Crystal, Symmetry, Method, Enthalpy of formation [eV atom⁻¹], measured
zinc monoxide, -, PBE0, -1.6, "formation enthalpy = -83.17 kcal/mol (powder, 298 K, inactive, BET 0.5 m2/g)"
TlBa2TaO6, Fm-3m, r2SCAN+rVV10, -2.7, -
BiI₂O₆Cl, No. 2, vdW-DF3-opt2, -0.6, -
CaGe, No. 63, r2SCAN, -0.8, -
TiScSb, No. 63, r2SCAN+rVV10, -0.8, -
Sc₆LiK₅Cl₁₂F₁₂, No. 4, r2SCAN, -3.2, -
InPd₂La, No. 194, r2SCAN, -0.8, -
Th₃O₄Se₂, No. 139, r2SCAN+rVV10, -3.6, -
PtCaSi₃, No. 107, r2SCAN, -0.7, -
TlScS2, P3m1, r2SCAN+rVV10, -1.5, -
RuU₂C₂, No. 139, r2SCAN, -0.3, -
Sn₂NiSr, No. 63, PBE, -0.5, -
Rh3TlB2, P-6m2, r2SCAN+rVV10, -0.3, -
Ti5Sn3C3, R3m, r2SCAN, -0.7, -
tin(IV) oxide, No. 162, r2SCAN+rVV10, -1.8, "SnO2 (tetragonal, P42/mnm): formation enthalpy = -577.63 kJ/mol (298 K)"
CuYTe₂, No. 62, r2SCAN, -1.1, -
AlTl₂BO₄, No. 146, HSE06, -1.9, -
TiSi₂O₆, No. 15, r2SCAN+rVV10, -3.1, -
LaGeI, No. 166, r2SCAN+rVV10, -1.3, -
HgSeSO₇, No. 4, r2SCAN, -0.8, -
CaLu3O2N2, P4/mmm, PBE, -2.3, -
LaIn3, Pm-3m, r2SCAN, -0.6, "formation enthalpy = -209 kJ/mol, or -0.542 eV/atom (AuCu3 type, 298 K, calorimetry)"
beta-Li3PO4, Pmn21, r2SCAN+rVV10, -2.6, "formation enthalpy = -2096 kJ/mol (powder, 298.15 K, evaluated thermochemical data)"
Mg3Zr, P-3m1, r2SCAN, 0.0, -
CsCl-type PdLi, No. 221, r2SCAN, -0.4, -
Sc₂CO, No. 166, r2SCAN, -2.1, -
Ta4N5, I4/m, r2SCAN, -1.3, -
Co₄SiP, No. 31, r2SCAN, -0.3, -
CsRu2P2, Amm2, r2SCAN+rVV10, -0.7, -
HfMg₃B₄, No. 187, r2SCAN, -0.4, -
Nb₂CSe₂, No. 166, r2SCAN+rVV10, -0.9, -
ZnCl2, I-42d, rev-vdW-DF2, -1.3, "formation enthalpy = -415.3 kJ/mol (α, 298 K)"